Q: What does r2SCAN+D3(BJ) give for Ba₂CdSbO₆ (Fm3̄m, no. 225)?
A: The calculated band-gap energy is 0.00 eV.

Task: estimate the HSE06 result for palladium nickel silicide (PdNiSi₄) (R3̄m, no. 166).
Answer: ΔHf -0.26 eV atom⁻¹

Task: estimate the HSE06 result for Al₂BiSbTe₄ (P2/m, no. 10) (at 1 GPa).
Answer: softest optical mode frequency at q = 0 (negative if unstable) -35.71 cm⁻¹

Q: What does PBEsol give for Be4Te3Se (Amm2) (+3% biaxial strain in the (010) plane) (remark: without LO-TO splitting)?
A: The ω_max(Γ) is 505 cm⁻¹.

Q: What does LDA+SOC give for hcp Rh?
A: The mean density of states in a window of roughly ±0.2 eV centred on EF is 1.647 states/eV per atom and the average electron speed at the Fermi level is 3.963 10⁵ m/s.

Q: What does PBEsol give for AuAsO₄ (I4̄, no. 82) (remark: without LO-TO splitting)?
A: The ω_max(Γ) is 790 cm⁻¹.

Q: What does vdW-DF3-opt2 give for the Pd-Au-In compound PdAuIn₂ (P4/mmm, no. 123)?
A: The mean density of states in a window of roughly ±0.2 eV centred on EF is 0.292 states/eV per atom and the average electron speed at the Fermi level is 9.766 10⁵ m/s.

Task: estimate the optB88-vdW result for rock salt NbC (uniaxial strain ε = +2.25% along [111]) (remark: without LO-TO splitting).
Answer: ω_max(Γ) 497 cm⁻¹
Experimentally, unstrained NbC (Fm-3m) has a zone-centre TO phonon of 17 THz (zone-centre optical mode, TO and LO not distinguished).

Q: What does r2SCAN+rVV10 give for barium bismuth indium sulfide (Ba₂BiInS₅) (Cmc2₁, no. 36)?
A: The ΔHf is -1.58 eV atom⁻¹.

Q: What does PBEsol give for the Nb-Zn compound NbZn (P4/mmm, no. 123)?
A: The mean atomic volume is 15.5 Å³/atom.

Q: What does r2SCAN give for Fr2NaTlF6 (Fm-3m)?
A: The calculated band-gap energy is 4.27 eV.

Q: What does PBEsol give for the V-Pd compound V₅Pd (Cmmm, no. 65) (at 4.5 GPa)?
A: The softest optical mode frequency at q = 0 (negative if unstable) is 145.3 cm⁻¹.

Q: What does G0W0+BSE give for elpasolite Cs₂NaYF₆?
A: The EB of the lowest-lying direct exciton is 1.702 eV, the first bright exciton energy EX is 9.080 eV and the refractive index at λ = 589 nm from the Bethe–Salpeter equation is 1.534.

Q: What does PBEsol give for BaMg2O3 (Immm) (-0.75% biaxial strain in the (010) plane)?
A: The calculated band-gap energy is 3.12 eV.

Q: What does r2SCAN give for the Sr-Pd-Al compound SrPdAl₃ (Fmm2, no. 42)?
A: The length of lattice vector a is 6.158 angstrom, the b is 6.162 angstrom, the c-axis length is 11.01 angstrom, the ρ is 4.370 g/cm^3, the mean NN distance is 2.692 angstrom and the average distance from Pd to its 5 nearest neighbors is 2.544 angstrom.

Task: estimate the HSE06 result for the Ta-Ni compound TaNi (P4/nmm, no. 129).
Answer: ΔHf -0.26 eV atom⁻¹

Q: What does r2SCAN give for Ag₂InAlSeS₃ (P1, no. 1)?
A: The orientationally averaged effective hole mass (harmonic average) is 0.615 m₀.

Q: What does r2SCAN+SOC give for vanadium tantalum niobium carbide (V₂TaNbC₄) (P2/m, no. 10)?
A: The calculated band-gap energy is 0.00 eV.

Task: estimate the evGW@r2SCAN result for SrO2 (Cmcm) (+2.25% uniaxial strain along [001]).
Answer: calculated band-gap energy 6.42 eV

Q: What does r2SCAN+rVV10 give for alpha-GeSe (Pnma, no. 62) (-1.5% (001) biaxial strain, out-of-plane dimension fixed)?
A: The mean NN distance is 2.544 angstrom, the shortest Se–neighbor distance in the first coordination shell is 2.544 angstrom and the maximum first-shell bond length around selenium is 2.560 angstrom.

Task: estimate the HSE06 result for the Sc-Co-In compound Sc₃CoIn₂ (P4/mmm, no. 123).
Answer: softest optical mode frequency at q = 0 (negative if unstable) 79.82 cm⁻¹

Q: What does BEEF-vdW give for CuHg₂GaTeS₃ (P1, no. 1)?
A: The ΔHf is -0.29 eV atom⁻¹.

Q: What does PBEsol give for InGa2As3 (Pmm2) (remark: without LO-TO splitting)?
A: The ω_max(Γ) is 258 cm⁻¹.

Task: estimate the HSE06 result for Ba2IrZnO6 (Fm-3m) (at 3 GPa) (remark: not the ground state; without LO-TO splitting).
Answer: ω_max(Γ) 788 cm⁻¹

Q: What does PBEsol give for CaSc2SnO6 (R3)?
A: The ε(0) is 15.7.

Q: What does PBEsol give for cesium rubidium lithium bromide (CsRbLi₄Br₆) (C2/m, no. 12)?
A: The bulk modulus K is 20 GPa.

Task: estimate the SCAN+rVV10 result for Al3Ga2P3Se3 (Pmm2).
Answer: calculated band-gap energy 1.32 eV

Task: estimate the PBEsol result for potassium aluminum selenide (KAlSe₂) (I4/mcm, no. 140).
Answer: ε(0) 8.3

Task: estimate the r2SCAN result for sodium tantalum selenide (Na₃TaSe₄) (I4̄2m, no. 121) (remark: doubtful).
Answer: orientationally averaged effective hole mass (harmonic average) 3.622 m₀

Task: estimate the r2SCAN result for the Zr-Ir compound Zr₂Ir (I4/mmm, no. 139) (remark: doubtful).
Answer: electron-phonon coupling strength λ 0.591
Experimentally, Zr2Ir (tetragonal CuAl2 type, I4/mcm) has an electron–phonon coupling constant of 0.83 (by McMillan's formula, specific heat and Tc).

Q: What does LAK give for SbTe2 (C2/m) (remark: doubtful: it includes the strain energy of another functional's geometry)?
A: The ΔHf is 0.03 eV atom⁻¹.

Task: estimate the r2SCAN result for ordered Ge₀.₈₇₅Si₀.₁₂₅ (Cm, no. 8).
Answer: shortest Ge–neighbor distance in the first coordination shell 2.403 angstrom and maximum first-shell bond length around germanium 2.465 angstrom